Calculated properties

We ran PBE on tetragonal Ca2PbP2 in P-4m2, tetragonal and found that its volume is 27 Å³/atom.
We ran PET-MAD-S 1.6 (machine-learned potential) on orthorhombic Cu2In3Sn in Amm2, orthorhombic (under 1.5 GPa) and found that its volume is 20 Å³/atom.
When hexagonal ordered LiMg0.5Cd0.5 in P63/mmc, hexagonal is calculated with PBEsol, the volume is 21 Å³/atom.
When WC-type NbN in P-6m2 is calculated with PBEsol, the volume is 11 Å³/atom. As measured, it has a volume of 10.44 Å³/atom (diffraction).
We ran r2SCAN on tetragonal Mg2HfZrO6 in P4/mmm, tetragonal and found that its formation energy is -2.8 eV/atom.
We ran LDA on orthorhombic ordered Sn0.5Si0.5O2 in Ima2, orthorhombic and found that its formation energy is -2.3 eV/atom.
When monoclinic CdMnO2 in C2/m, monoclinic is calculated with PBE, the lattice constant a is 5.662 Å, the lattice constant b is 3.228 Å, the lattice constant c is 5.757 Å, the density is 6.702 g/cm³, the mean distance to the nearest neighbour is 2.243 Å and the β of the conventional cell is 110.2 °.
When CdGePSb in R3m is calculated with PBEsol, the volume is 27 Å³/atom.
When zinc-blende ScN in F-43m is calculated with PBE, the density is 3.339 g/cm³, the mean distance to the nearest neighbour is 2.120 Å, the lattice constant a is 4.895 Å and the shortest distance from Sc to another atom is 2.120 Å. Experimentally, ScN (B1, Fm-3m) has a density of 4.21 g/cm³.
When CuPt-ordered In0.5Ga0.5As is calculated with HSE06, the theoretical band gap is 0.5 eV. Experiment gives In0.5Ga0.5As (alloy, F-43m) a band gap of 0.81 eV.
When MgPbGe2N4 in Cm (at 7.5 GPa) is calculated with PBE+D3, the volume is 13 Å³/atom.
We ran PBEsol on orthorhombic BaPbTi2O6 in Pmm2, orthorhombic (at the lattice parameters of BaPbZr2O6) and found that its theoretical smallest direct gap is 1.884 eV.
When Ni3Ag3Sn2 in P-4m2 is calculated with PET-OMat-S (machine-learned potential), the bulk modulus is 114 GPa.
When tetragonal PbPtHfO4 in I4mm, tetragonal is calculated with HSE06, the theoretical band gap is 1.9 eV.
We ran PET-OMAD-S (machine-learned potential) on rhombohedral Li2NbTaSe6 in R-3, rhombohedral and found that its shear modulus (Hill average) is 34.06 GPa, its Young's modulus (Hill average) is 82.06 GPa, its elastic constant C11 is 81.97 GPa, its elastic constant C12 is 7.32 GPa, its elastic constant C13 is 38.27 GPa and its elastic constant C33 is 104.8 GPa.
We ran r2SCAN on In2AlSb2As in Imm2 and found that its volume is 31 Å³/atom.
We ran r2SCAN on cubic Sn4C3Ge in P-43m, cubic (remark: without LO-TO splitting) and found that its highest zone-center phonon is 527 cm-1.
When tetragonal V5Ni4Si4 in I4/m, tetragonal is calculated with PBE, the volume is 12 Å³/atom.
When tetragonal BiSc2InN4 in P4/mmm, tetragonal (at the lattice parameters of YSc2InN4) is calculated with PBEsol, the density of states within about 0.2 eV of the Fermi level is 0.140 states/eV per atom, the shear modulus (Hill average) is 109.1 GPa, the Young's modulus (Hill average) is 278.5 GPa, the elastic constant C11 is 391.0 GPa, the elastic constant C12 is 113.4 GPa and the elastic constant C13 is 118.9 GPa.
When monoclinic SrLuAl4Ge4 in P2/m, monoclinic is calculated with r2SCAN, the theoretical band gap is 0.0 eV.
We ran PBEsol on MgCu3O4 in Amm2 and found that its magnetic moment is 0.1 μB/atom.
When orthorhombic PbSnTe2 in Pmma, orthorhombic ((001) plane strained biaxially by +0.5%) is calculated with r2SCAN, the lattice constant a is 7.930 Å, the lattice constant b is 4.504 Å, the lattice constant c is 7.700 Å, the density is 7.016 g/cm³, the mean distance to the nearest neighbour is 3.233 Å and the shortest distance from Sn to its first shell of neighbours is 3.208 Å.
When trigonal NbSi7C8 in P3m1, trigonal is calculated with PBEsol, the volume is 11 Å³/atom.
When Sr2ZrHfO6 in Amm2 is calculated with PBEsol, the theoretical smallest direct gap is 3.808 eV.
When rhombohedral Hg2AsF in R3m, rhombohedral is calculated with PET-MAD-S 1.6 (machine-learned potential), the elastic constant C11 is 69.47 GPa, the elastic constant C12 is 64.37 GPa, the elastic constant C13 is 19.82 GPa, the elastic constant C33 is 33.44 GPa and the elastic constant C44 is 6.61 GPa.
When tetragonal Ba2FeTaO6 in P4/mmm, tetragonal is calculated with revPBE, the density of states within about 0.2 eV of the Fermi level is 0.222 states/eV per atom, the spin polarisation near the Fermi level is -61.61 % and the largest spin moment on one atom is 3.409 μB.
When orthorhombic TmNiB2 in Pnma, orthorhombic is calculated with PBE (remark: 4f levels left out), the theoretical gap between filled and empty bands at the mesh's k-points, which can be wider than the band gap (0 if under 0.1 eV) is 0.00 eV.
When rhombohedral Li2TaNbO6 in R3, rhombohedral is calculated with HSE06, the theoretical band gap is 5.1 eV.
We ran PBEsol on orthorhombic BaCaNI in Pmm2, orthorhombic (under 1 GPa) and found that its lattice constant a is 3.909 Å, its lattice constant b is 4.140 Å, its lattice constant c is 7.778 Å, its density is 4.200 g/cm³, its mean distance to the nearest neighbour is 2.553 Å and its shortest distance from N to its first shell of neighbours is 2.291 Å.
When orthorhombic ordered Ge0.75Si0.25O2 in Cmmm, orthorhombic ((001) plane strained biaxially by +0.5%) is calculated with PET-OMAD-S (machine-learned potential), the volume is 9 Å³/atom.
We ran PBE on double perovskite Ca3WO6 ((001) plane strained biaxially by +1.6%) (remark: doubtful) and found that its hole mass (harmonic mean over directions) is 3.744 m_e and its energy relative to the unstrained cell is 4.676 meV/atom.
When Ba2SnRuO6 in Fm-3m is calculated with RPBE, the magnetic moment is 0.3 μB/atom.